First-principles data

Q: What does SevenNet-0 (machine-learned potential) give for a neutral vacant O site (site 7 of 8) in CsH5P2O8 (space group P-1, No. 2) (vs. pure elements, 32 atoms/cell)?
A: The defect formation energy is 3.48 eV.

Task: estimate the r²SCAN result for PbLa5SiO12 (space group C2, No. 5).
Answer: transverse sound velocity vt of the polycrystalline aggregate 2.834 km/s and Debye temperature from elastic constants 380.0 K

Q: What does HSE06 give for the (11-20) face of Bi2YLa (space group R-3m, No. 166) (9.1 Å thick layer) (remark: doubtful: the gap is so narrow that the bands may be crossed or inverted)?
A: The theoretical VBM–CBM gap is 0.04 eV.

Q: What does GAM give for SrB2C2 (space group I4/mcm, No. 140) (remark: without LO-TO splitting)?
A: The highest optical phonon frequency at Γ is 1260 1/cm.

Task: estimate the vdW-DF3-opt1 result for InAlSe2 (space group P-1) (remark: doubtful: it includes the strain energy of another functional's geometry).
Answer: enthalpy of formation -0.67 eV/atom

Q: What does r²SCAN give for the (10-10) face of ZnYMg (space group P-62m, No. 189) (12.9 Å thick layer)?
A: The D(E) averaged from about 0.2 eV below to about 0.2 eV above EF is 0.874 states/eV per atom.

Task: estimate the r²SCAN result for Co5GaAl4 (space group P4/mmm).
Answer: D(E) averaged from about 0.2 eV below to about 0.2 eV above EF 0.442 states/eV per atom

Task: estimate the PBEsol result for a neutral vacant Zn site in In2Zn2Mg2Sr (space group R-3m, No. 166) (cell size N_atoms = 49).
Answer: D(E) averaged from about 0.4 eV below to about 0.4 eV above EF 0.344 states/eV per atom

Q: What does PET-OMAD-S (machine-learned potential) give for Mo5NbTi2 (space group I4/mmm, No. 139)?
A: The enthalpy of formation is -0.10 eV/atom.

Q: What does PBEsol give for Al2W2Mo3Ta (space group I4mm, No. 107)?
A: The volume per atom is 15.6 Å3/atom.

Q: What does HSE06 give for neutral antisite Mg on the Pd sublattice (next to 2 Mg, 8 Pd and 2 W) in Pd6WMg (space group P4/mmm, No. 123) (vs. pure elements, 32 atoms/cell) (remark: doubtful: it includes the strain energy of another functional's geometry)?
A: The defect formation energy is 0.53 eV.

Task: estimate the HSE06 result for a neutral B interstitial in Ga2AlB3As6 (space group Cm) (48-atom cell, from the pure elements) (remark: doubtful: it includes the strain energy of another functional's geometry).
Answer: defect formation energy 2.95 eV

Task: estimate the PBEsol result for P incorporated on the Te sublattice (site 1 of 2) in ZnY6Te3S2 (space group C2/m, No. 12) (1 of 9 replaced).
Answer: D(E) averaged from about 0.4 eV below to about 0.4 eV above EF 0.442 states/eV per atom

Q: What does vdW-DF3-opt2 give for the (110) face of PbClBr (space group Pnma, No. 62) (7.8 Å thick layer)?
A: The VBM depth below vacuum is 6.91 eV.

Q: What does r²SCAN give for a slab model of the (11-20) surface of TlK (~11 Å thick, outermost Tl replaced by In)?
A: The D(E) averaged from about 0.2 eV below to about 0.2 eV above EF is 0.531 states/eV per atom.

Task: estimate the OFR2 result for In3Te (space group Pnma, No. 62).
Answer: D(E) averaged from about 0.4 eV below to about 0.4 eV above EF 0.366 states/eV per atom

Task: estimate the HSE06 result for a sheet of Ge3S2I2 (space group C2/m) (1 layer) (remark: doubtful).
Answer: harmonic mean of the directional hole effective masses 0.134 m_0

Q: What does r²SCAN give for the (110) face of fcc ruthenium monohydride (7.0 Å thick layer)?
A: The slab thickness between the outermost nuclei is 5.645 Å and the shortest interatomic distance is 1.888 Å.

Q: What does PBEsol give for the (110) face of Cu4Pt5Co (space group P4/mmm, No. 123) (7.7 Å thick layer)?
A: The E_surf is 2.20 J m⁻².

Task: estimate the r2SCANh result for Mn incorporated on the vanadium sublattice (site 1 of 3) in V3BaO8 (space group P2_1/m, No. 11) (1 of 12 replaced).
Answer: total spin magnetic moment of the cell 6 μ_B and largest local spin magnetic moment μ_spin 2.615 μ_B

Task: estimate the HSE06 result for the (101) surface of Ti4CuGa5 (space group P4/m) (13.1 Å film).
Answer: theoretical VBM–CBM gap 0.00 eV

Q: What does HISS give for the (110) face of magnesium carbodiimide (space group I-42d, No. 122) (9.5 Å thick layer) (remark: doubtful: the cells may differ in a second way, such as a distortion that only some of them made, so their differences needn't come from the stated change)?
A: The theoretical VBM–CBM gap is 5.78 eV.

Task: estimate the HISS+SOC result for the (100) face of CuAuRb2Te2 (space group C2/m, No. 12) (8.0 Å thick layer).
Answer: theoretical direct band gap 2.292 eV

Measurements on GaP (zinc-blende, F-43m) find a surface energy of 1.9 J/m² ((110) face).
Task: estimate the SCAN+rVV10 result for the (001) face of gallium monophosphide (space group P4_2/mnm, No. 136) (3.8 Å thick layer) (remark: doubtful: it includes the strain energy of another functional's geometry).
Answer: E_surf 0.78 J m⁻²

Q: What does r²SCAN give for the (100) surface of Zn4O3S (space group I-42m) (9.6 Å film)?
A: The VBM depth below vacuum is 4.86 eV.

Task: estimate the r2SCAN+rVV10 result for In5TiSc4 (space group P4/mmm, No. 123).
Answer: net spin moment 0.27 μB/atom

Q: What does r²SCAN give for PtNbGe (space group Pnma, No. 62)?
A: The volume per atom is 16.0 Å3/atom.

Q: What does r²SCAN give for a slab model of the (110) surface of ZnTi2Zr3 (~9 Å thick, outermost Ti replaced by V)?
A: The theoretical VBM–CBM gap is 0.00 eV.

In the lab, NbLiS2 (P63/mmc) shows a = 3.331, c = 12.9 Å (diffraction).
Task: estimate the r²SCAN result for 2H-NbLiS2.
Answer: length of lattice vector a 3.367 Å, unit-cell edge length c 12.90 Å, ρ 4.298 g cm⁻³, mean nearest-neighbour (NN) spacing 2.514 Å and average nearest-neighbor distance around S (CN = 6) 2.526 Å

Task: estimate the HSE06 result for CrNb (space group Pm-3m, No. 221).
Answer: theoretical VBM–CBM gap 0.00 eV

Task: estimate the r²SCAN result for the (110) face of AgAuMg2 (space group Fm-3m, No. 225) (9.2 Å thick layer).
Answer: E_surf 0.95 J m⁻²

Q: What does r²SCAN give for Fe incorporated on the Cu sublattice in CuNiCoTi (space group Pmmm, No. 47) (1 of 8 replaced)?
A: The length of lattice vector a is 3.376 Å, the lattice parameter b is 3.628 Å, the unit-cell edge length c is 3.790 Å, the mean dopant–neighbour distance over the 12 closest atoms is 2.545 Å and the change in average atomic volume is 0.257 %.